We ran DFT (LDA) on rhombohedral CuO2Rh (R-3m) (at 6 GPa) (remark: doubtful) and found that its mean Fermi velocity is 3.421 10⁵ m/s.
We ran GFN1-xTB (tight binding) on indium(III) nitride (InN) (+2.4% biaxial strain in the (0001) plane, other dimensions held) (remark: without LO-TO splitting) and found that its highest zone-center phonon frequency is 409 cm-1. Experimentally, InN (F-43m) has a highest zone-centre phonon of 457 cm⁻¹ (film, Raman scattering).
We ran rSCAN on a 2D sheet of calcium iodide (CaI2) and found that its electron affinity is 2.7 eV.
We ran DFT (LDA) on a 2D sheet of indium monosulfide (InS) and found that its electron affinity is 4.6 eV.
We ran DFT (LDA) on Sc2In2GaN5 (R3m) and found that its mean electron effective mass is 0.46 m_e.
When monoclinic Li4N4NbSc (P2/m) is calculated with DFT-PBEsol, the density is 3.923 g/cm³, the mean distance to the nearest neighbour is 2.027 Å, the lattice constant a is 5.388 Å, the lattice constant b is 3.169 Å, the lattice constant c is 5.495 Å and the β of the conventional cell is 90.25 °.
We ran DFT-PBEsol on monoclinic ordered AlP0.5As0.5 (Cm) (at 1.5 GPa) and found that its volume is 21 Å³/atom.
We ran HSE06@PBE on aluminum arsenide (AlAs) (at 2 GPa) and found that its calculated smallest direct gap is 2.783 eV. As measured, AlAs (cubic, F-43m) at ambient pressure has a smallest direct gap of 2.95 eV.
When monoclinic lithium metatitanate (Li2TiO3) (C2/c) (-0.8% biaxial strain in the (001) plane) is calculated with CHGNet 0.3.0 (machine-learned potential), the volume is 9 Å³/atom.
We ran DFT-PBE on Ba2SnTiO6 (Amm2) (+1.5% uniaxial strain along [001]) and found that its mean electron effective mass is 0.46 m_e.
We ran DFT-PBEsol on Pd4GeSi3 (R3) and found that its formation energy is -0.4 eV/atom.
When a 2D sheet of HfSe3TeZr is calculated with RPBE, the calculated band gap is 0.0 eV.
When zinc-blende GaAs (F-43m) (+1.5% biaxial strain in the (001) plane) is calculated with DFT (r2SCAN), the energy relative to the unstrained cell is 3.840 meV/atom and the mean in-plane stress, positive in tension is 1.770 GPa.
We ran DFT-PBE on orthorhombic Hf2NiRu (Cmmm) and found that its volume is 17 Å³/atom.
When orthorhombic AsO6Pb2Ta (Amm2) (+2% uniaxial strain along [001]) is calculated with GLLB-SC, the calculated smallest direct gap is 2.757 eV.
When AuCu3-type Sn3Y (-1.2% uniaxial strain along [111]) is calculated with DFT-PBEsol (remark: doubtful), the density of states within about 0.2 eV of the Fermi level is 0.484 states/eV per atom.